First-principles data

Within r²SCAN+DMFT at 600 K with no U on the anions, paramagnetic, from the conductivity under 0.5 eV, IrVO5 in C2/c is found to have a DMFT plasma frequency from the optical conductivity below 0.5 eV of 3.04 eV.
Within HSE, Cu2AlSe3 in Cc is found to have a highest magnetic moment on any atom of 0.07 Bohr magnetons and a spontaneous magnetization of 0.02 T.
Within r²SCAN, GaAl7O12 in R-3 is found to have a BTE-calculated LTC along the a axis at 300 K using r2SCAN of 18.51 W m-1 K-1, a lattice thermal cond. κ_latt ∥ b (T = 300 K, r2SCAN, Boltzmann eq.) of 18.51 W m-1 K-1, a c-axis lattice thermal conductivity at 300 K from the Boltzmann transport equation with r2SCAN of 20.54 W m-1 K-1, a κ-weighted median phonon MFP (r2SCAN, BTE, 300 K) of 97.3 nm, a direction-averaged phonon thermal conductivity of the isotopically pure crystal at 300 K from the Boltzmann transport equation with r2SCAN of 19.26 W m-1 K-1 and a τ_4ph⁻¹/τ_tot⁻¹ for heat-carrying modes (r2SCAN-BTE, T = 300 K) of 2.3 %.
CuCd2AlS4 in I-4 was studied in derived from AMSET without the carriers' screening of phonons (r²SCAN's bands fitted to HSE06's, with spin-orbit coupling), and from the phonons' Boltzmann equation (r²SCAN), where its dimensionless figure of merit at 600 K, optimised over electron concentration, with the phonon thermal conductivity scaled from 300 K equals 0.092.
In experiments on Ca2GeO4 (cunyite, Pnma), the thermal conductivity is 0.03 W/(cm K), or 3 W/(m K) (298 K, Cr4+-doped laser crystal). Within HSE, Ca2GeO4 in Pnma (temperature: 300) is found to have a κ_L along c at 300 K (HSE06, phonon BTE) of 7.45 W m-1 K-1.
Cu2ZnSiTeS3 in Cm was studied in r²SCAN, where its BTE-calculated LTC along the a axis at 300 K using r2SCAN equals 6.48 W m-1 K-1, its lattice thermal cond. κ_latt ∥ b (T = 300 K, r2SCAN, Boltzmann eq.) equals 5.11 W m-1 K-1, its c-axis lattice thermal conductivity at 300 K from the Boltzmann transport equation with r2SCAN equals 5.87 W m-1 K-1, its κ-weighted median phonon MFP (r2SCAN, BTE, 300 K) equals 137.7 nm, its direction-averaged phonon thermal conductivity of the isotopically pure crystal at 300 K from the Boltzmann transport equation with r2SCAN equals 5.74 W m-1 K-1 and its τ_4ph⁻¹/τ_tot⁻¹ for heat-carrying modes (r2SCAN-BTE, T = 300 K) equals 12.6 %.
ErNi2P2 in I4/mmm was studied in r²SCAN+rVV10, where its B_0 equals 169 GPa.
In4SnO8 in C2/m was studied in HSE, where its calculated direct gap E_g^dir equals 2.74 eV, its crystal density equals 6.26 g cm⁻³ and its ΔE vs. competing phases equals 75 meV/atom.
Within r²SCAN+D4, SbCl4F in I-4 is found to have an atomic volume of 27.1 A^3/atom.
Within r²SCAN, the (010) surface of HfAsTe in Immm is found to have a surface energy γ of 0.51 J/m².
Within optB86b-vdW, half-Heusler ZrPtSn is found to have a crystal density of 10.40 g cm⁻³ and a ΔE vs. competing phases of -177 meV/atom.
Mn6Fe7 in I4/mmm was studied in r²SCAN, for the best-conducting or the mean polarisation (remark: above a zero of ε1 at 0.81 eV that is too damped to count), where its lowest plasmon excitation energy (polarization-averaged or polarized along the best-conducting direction) equals 15.70 eV.
Within r²SCAN+rVV10, Zn(N3)2 in P2_1/c is found to have a B_0 of 29 GPa.
NiTeO4 in P2/c was studied in r²SCAN, where its shear modulus G equals 86 GPa and its elastic modulus (E) equals 221 GPa.
ScNb3C4 in Cmmm was studied in r²SCAN, where its net transport spin polarization along the majority-spin direction equals 0.00 %, its smallest unscreened plasma frequency for any polarisation direction equals 4.84 eV, its largest plasma energy ħω_p along any direction equals 5.27 eV, its resistivity–mean free path product equals 12.4 10⁻¹⁶ Ω m², its ρλ along the best axis equals 11.4 10⁻¹⁶ Ω m² and its ρ × λ (worst-case axis) equals 14.0 10⁻¹⁶ Ω m².
Within r²SCAN, Ca3SbBO3 in P6_3/mmc is found to have a heat of formation of -2.60 eV per atom.
The (111) surface of Ti3MnB4 in Pmmm was studied in r²SCAN, where its surface energy γ equals 2.94 J/m².
In the lab, BaAl2O4 (P63) shows an optical gap of 6.5 eV (roughly, at 10 K, by ultraviolet excitation spectroscopy, on a powder). Within HSE, high-temperature hexagonal BaAl2O4 is found to have a calculated VBM–CBM gap of 5.61 eV.
SrRh4Si3 in P21/m was studied in r²SCAN, harmonic, where its min ω_opt(Γ) (r2SCAN, < 0 if imaginary) equals 91 1/cm, its maximum Γ-point phonon frequency ω_max (r²SCAN, no non-analytic term correction) equals 404 1/cm, its r2SCAN frequency of the softest cell-doubling mode (imaginary shown as negative) equals 42 1/cm, its largest imaginary phonon frequency (r2SCAN, given as negative, 0 if none) equals 0 1/cm, its maximum phonon frequency (r2SCAN) equals 404 1/cm and its mean phonon wavenumber at the r²SCAN level equals 212 1/cm.
Within r²SCAN+rVV10, a RbLiZnS2(116) slab in I-4m2 is found to have a surface energy γ of 0.55 J/m².
TaAu4 in I4/mmm was studied in r²SCAN, where its net magnetization equals 0.00 μB/atom.
Tb2Mg3Ni2 in Cmmm was studied in linear response in r²SCAN, where its electron-phonon coupling strength equals 0.41.
Within r²SCAN+rVV10, sylvanite (AgAuTe4) is found to have a heat of formation of -0.08 eV per atom.
Within GGA-PBEsol, the (100) surface of orthorhombic MgGeN2 in Pna21 is found to have a surface energy γ of 1.75 J/m².